First-principles data

Formula, Space group, Case, Functional, Remark, Result, lab value
Mn2LaSi2, I4/mmm, (001) surface, "PET-MAD, on structures that it relaxed and DFT didn't", "on the La side of (001), nearest to Si", "dissociative adsorption barrier of gas-phase N2 (MLIP, on MLIP-relaxed structures) 0.06 eV; dissociation barrier of adsorbed N2 (MLIP, on MLIP-relaxed structures) 0.93 eV; transition-state energy E_TS for dissociative adsorption of N2 (ML force field for both relaxation and energies) 0.06 eV", -
PtRbCsGe, P21/m, (110) surface, r2SCAN+rVV10, -, WF 1.64 eV, -
Pt3NaO4, Pm-3n, -, r2SCAN+rVV10, -, volume 11.5 A^3/atom, volume = 11.51 Å³/atom (diffraction)
In2CsF7, Cmmm, -, DFT (r2SCAN), -, ρ 5.19 g/cm³; E_compound − E_competing phases 2 meV per atom; atomisation energy per atom 4.07 eV atom⁻¹, -